Calculated properties

With MACE-MPA-0 (machine-learned potential), we obtain for Cr2NbHf2N5 in R3m (-1% (0001) biaxial strain) an average volume per atom of 10.3 Å³ per atom.
With PBEsol, we obtain for beta-FeP4 in C2/c (-3% biaxial strain in the (001) plane) an average volume per atom of 13.5 Å³ per atom. Experiment gives unstrained FeP4 (C2/c) a volume of 14.55 Å³/atom (diffraction).
With PBE+D3(BJ), we obtain for AlLiCl2Br2 in Cm an average volume per atom of 22.7 Å³ per atom.
Calculations on AgInO in Cmme with PBE yield an average volume per atom of 20.6 Å³ per atom.
Calculations on fluorite-type PbF2 (+1.5% (111) biaxial strain) with PET-OMAD-S (machine-learned potential) yield an average volume per atom of 17.3 Å³ per atom. Experimentally, unstrained PbF2 (Fm-3m) has a volume of 18.02 Å³/atom (diffraction).
With r²SCAN, we obtain for MoVN2 in P-3m1 an average volume per atom of 9.3 Å³ per atom.
Calculations on WMoO6 in P4/n (+2.4% biaxial strain in the (001) plane) with PET-MAD-S 1.6 (machine-learned potential) yield an average volume per atom of 14.1 Å³ per atom.
With PBEsol, we obtain for SC16 AlAs an average volume per atom of 20.9 Å³ per atom. In the lab, AlAs (F-43m) shows a volume of 22.67 Å³/atom (diffraction).